Calculated properties

When Au4BaLa [I-4m2] is calculated with r2SCAN, the a is 4.264 Å and the c-axis length is 17.79 Å. We ran r2SCAN on a Ni_Si center in La4SbSi2 [I-42d] (1 in 8) and found that its a is 9.524 Å, its c-axis length is 9.337 Å, its average distance from the dopant site to its 8 nearest neighbors is 3.204 Å and its change in cell volume per atom is -0.427 %. When a Re_Hf center in GeHf2 [I4/mcm] (1 in 16) is calculated with r2SCAN, the a is 6.520 Å, the c-axis length is 5.301 Å, the average distance from the dopant site to its 15 nearest neighbors is 3.154 Å and the change in cell volume per atom is -2.145 %. We ran r2SCAN on Mg4O7Zn3 [R3] and found that its a is 7.917 Å and its c-axis length is 7.327 Å. When AgCu2Pt [P4/mmm] is calculated with r2SCAN, the a is 2.821 Å, the c-axis length is 6.979 Å, the calculated density is 12.86 g/cc, the ⟨dNN⟩ is 2.629 Å and the closest atom–atom distance is 2.607 Å. We ran PBEsol on a (110) film of Ni3Sr2 (about 9 Å thick) and found that its a is 5.675 Å, its b-axis length is 7.655 Å, its ⟨dNN⟩ is 2.533 Å and its thickness between the outermost atoms is 8.421 Å. When Sr2CuFeO3S [P4/nmm] is calculated with r2SCAN, the a is 3.900 Å, the c-axis length is 15.61 Å, the calculated density is 5.240 g/cc, the ⟨dNN⟩ is 2.194 Å and the closest atom–atom distance is 1.896 Å. When it is measured, a = 3.902, c = 15.644 Å (300 K, synchrotron powder X-ray diffraction). When V substituting for Mo in Nb3Mo [Fm-3m] (1 in 8) is calculated with r2SCAN, the a is 6.506 Å, the average distance from the dopant site to its 8 nearest neighbors is 2.820 Å and the change in cell volume per atom is -0.234 %. We ran r2SCAN on W2N3 [Cm] and found that its a is 4.992 Å, its b-axis length is 8.592 Å and its c-axis length is 5.341 Å. We ran r2SCAN on V3Cr2 [I4/mmm] and found that its a is 2.912 Å, its c-axis length is 14.59 Å, its calculated density is 6.891 g/cc, its ⟨dNN⟩ is 2.492 Å and its closest atom–atom distance is 2.484 Å. When an Ag_Cu center in Cu2Na3O6Sb [C2/m] (1 in 6) is calculated with r2SCAN (remark: not the ground state), the a is 5.799 Å, the b-axis length is 8.929 Å, the c-axis length is 5.856 Å, the average distance from the dopant site to its 4 nearest neighbors is 2.163 Å and the change in cell volume per atom is 2.182 %. When a Hf_Nb center in Nb2PdSi2 [P4/mbm] (1 in 12) is calculated with r2SCAN, the a is 6.415 Å, the c-axis length is 3.705 Å, the average distance from the dopant site to its 6 nearest neighbors is 2.704 Å and the change in cell volume per atom is 0.688 %. We ran r2SCAN on Pt2AuZn7 [P3m1] and found that its a is 4.288 Å and its c-axis length is 10.20 Å. We ran r2SCAN on Mn2Ga [I4/mmm] and found that its a is 2.792 Å, its calculated density is 8.724 g/cc, its ⟨dNN⟩ is 2.406 Å and its mean Mn–neighbor distance (8 nearest neighbors) is 2.432 Å. We ran r2SCAN on a B_Si center in dilithium metasilicate [Cmc21] (1 in 6) and found that its a is 9.228 Å, its b-axis length is 5.356 Å, its c-axis length is 4.609 Å, its average distance from the dopant site to its 4 nearest neighbors is 1.479 Å and its change in cell volume per atom is -2.316 %. We ran r2SCAN on BiCs4Rb2Sb [P-6m2] and found that its a is 6.492 Å and its c-axis length is 12.00 Å.